Calculated properties

HgZn$_2$BeSe$_4$ [I-42m, #121], carriers: electrons
functional: PBEsol, with HSE06's band energies
best-axis electron mobility from a full-matrix-element calculation: 600 cm²/Vs
ab-plane electron mobility μ$_e$ for tetragonal, trigonal or hexagonal symmetry: 600 cm²/Vs
μ$_e$ ∥ c in a uniaxial crystal: 440 cm²/Vs
μ(m*$_{DOS}$/m$_0$)^(3/2) for electrons: 33 cm²/Vs
momentum relaxation time τ$_m$ of electrons: 51 fs
thermopower magnitude at an electron density of 10¹⁸ cm⁻³ from the same model: 240 uV/K

GeSeS [P4$_2$mc, #105]
functional: hybrid DFT (HSE06)
theoretical minimum direct band gap: 1.42 eV

Mg$_5$HgS$_6$ [C2/c, #15]
functional: DFT (r2SCAN)
G: 45 GPa
elastic modulus: 113 GPa

TiVCrAl [F-43m]
functional: DFT (r2SCAN)
ρ: 4.88 g cm⁻³
formation energy with respect to competing phases: -67 meV atom⁻¹
crystal binding energy relative to isolated atoms: 4.45 eV/atom

Cu2CdGeTe2S2 [C2]
functional: hybrid DFT (HSE06)
theoretical minimum direct band gap: 1.05 eV

NdRhTe [F-43m, #216], temperature: 300
functional: r2SCAN+rVV10
lattice thermal conductivity along the most conductive direction at 300 K (BTE, r2SCAN): 3.80 W m-1 K-1
isotopically pure average lattice thermal conductivity at 300 K (r2SCAN, BTE): 3.86 W m-1 K-1
4ph share of heat-carrying phonon scattering at T = 300 K in vdW-corrected r2SCAN: 12 %
MFP below which phonons contribute 50% of κ$_{lat}$ at 300 K (r²SCAN, BTE): 16.9 nm
κ$_L$ along a at 300 K (BTE, r2SCAN): 3.80 W m-1 K-1
lattice thermal conductivity along the b axis at 300 K (BTE, r2SCAN): 3.80 W m-1 K-1

BaBe$_4$As$_3$ [P4/mmm, #123]
functional: DFT-PBEsol
E$_{form}$: -0.32 eV/atom

ordered Ba$_{0.25}$Sr$_{0.75}$TiO$_3$ [I4mm, #107]
functional: an optimally tuned hybrid with spin-orbit coupling
theoretical band gap: 3.65 eV
experiment: Ba0.25Sr0.75TiO3 (alloy, Pm-3m): band gap 3.4 eV (film, UV-vis spectrophotometry)

K$_2$NaTlZn$_6$O$_8$ [P1, #1]
functional: Boltzmann equation in r2SCAN
wave-like tunneling fraction of the lattice thermal conductivity at 300 K calculated with r2SCAN: 52 %
lattice thermal conductivity anisotropy ratio κ$_{max}$/κ$_{min}$ at 300 K (BTE, r2SCAN): 1.72
lattice thermal conductivity along the least conductive direction at 300 K (BTE, r2SCAN): 0.69 W m-1 K-1
mean fractional phonon linewidth ⟨Γ/ω⟩ at T = 300 K from r²SCAN: 5.8 %
directionally averaged lattice thermal conductivity κ$_L$ at 300 K from the r2SCAN phonon BTE: 0.90 W m-1 K-1

Ni$_3$PdO$_8$ (11-23) surface [R-3m, #166], spin-paired calculation
functional: DFT (r2SCAN)
E$_{surf}$: 1.73 J/m2

YSiHBrF3 [Cmcm]
functional: DFT (r2SCAN)
ρ: 2.92 g cm⁻³
formation energy with respect to competing phases: 77 meV atom⁻¹
crystal binding energy relative to isolated atoms: 4.81 eV/atom

Tc3N2 [R-3m], (01-15) surface
functional: DFT (r2SCAN)
E$_{surf}$: 2.31 J/m2

LuTaO$_4$ [P2/c, #13]
functional: hybrid DFT (HSE06)
theoretical minimum direct band gap: 6.17 eV
theoretical fundamental gap including spin–orbit effects: 6.02 eV
ρ: 9.39 g cm⁻³
formation energy with respect to competing phases: -60 meV atom⁻¹
experiment: LuTaO4 (phase not stated): density 9.75 g/cm³

TlIn$_2$I$_3$ (10-10) surface [P-3m1, #164]
functional: r2SCAN+rVV10
E$_{surf}$: 0.24 J/m2

WB6O12 [R-3], temperature: 300
functional: Boltzmann equation in r2SCAN
directionally averaged lattice thermal conductivity κ$_L$ at 300 K from the r2SCAN phonon BTE: 2.07 W m-1 K-1
lattice thermal conductivity along the least conductive direction at 300 K (r2SCAN): 1.35 W m-1 K-1
κ$_{ph}$ anisotropy (most conductive over least conductive direction) at T = 300 K in r2SCAN: 2.6
mean fractional phonon linewidth ⟨Γ/ω⟩ at T = 300 K from r²SCAN: 4.9 %
relative coherence contribution to the lattice thermal conductivity at 300 K (BTE, r2SCAN): 22.12 %

TaCuSi (112) surface [I4/mmm, #139]
functional: DFT (r2SCAN)
E$_{surf}$: 1.78 J/m2

Be$_2$C [Fm-3m, #225]
functional: G₀W₀@r2SCAN, before the exciton
theoretical G0W0 band gap without excitonic effects: 2.22 eV

Pt$_3$Te$_8$ [R-3, #148]
functional: r2SCAN+rVV10
E$_{form}$: -0.27 eV/atom

InO [I4/mmm, #139]
functional: DFT (r2SCAN)
cell volume per atom: 18.2 Å³ per atom

NiGe(BO$_3$)$_2$ [R-3, #148]
functional: r2SCAN+U
cell volume per atom: 8.6 Å³ per atom

C$_2$H$_4$B$_7$N$_7$ [Pm, #6]
functional: DD-RSH-CAM
theoretical band gap: 7.03 eV

LiAlGe$_6$ [P-1, #2], temperature: 900, bands: hse06, carriers: holes, doping: 19
functional: phonons at Γ and the response to a field (r2SCAN+rVV10)
static relative permittivity supplied to AMSET: 18.8
effective polar phonon frequency in energy units: 37 meV

SmAcBe$_2$O$_5$ (11-1) surface [C2, #5]
functional: DFT (r2SCAN)
E$_{surf}$: 1.19 J/m2

(SOF3)(BF4) [P3m1]
functional: BSE on r2SCAN
S K-edge XLD: 1.86 Mb
BSE depth of the lowest-energy S K-edge XAS peak below the CBM: 6.3 eV